Calculated properties

| Compound | Space group | System | Method | Result | experiment |
|---|---|---|---|---|---|
| Ti3IrSi4 | No. 6 | Ga_Si center (site 1 of 4), 6.25% Ga | PBE | density of states within about 0.4 eV of the Fermi level 0.574 states/eV per atom | - |
| CoAgAl2 | P4/mmm | neutral Ag vacancy, 32-atom cell | PBEsol | density of states within about 0.4 eV of the Fermi level 0.394 states/eV per atom; spin polarisation near the Fermi level 6.94 %; net spin moment of the cell 3.922 μB; largest spin moment on one atom 0.518 μB | - |
| rock-salt CeAs | - | - | PBEsol | density of states within about 0.4 eV of the Fermi level 4.061 states/eV per atom; spin polarisation near the Fermi level 51.29 %; largest spin moment on one atom 0.518 μB | ordered moment 0.8 μB (for Ce) |
| RuCo3Si8 | No. 65 | - | PBEsol | density of states within about 0.4 eV of the Fermi level 0.397 states/eV per atom | - |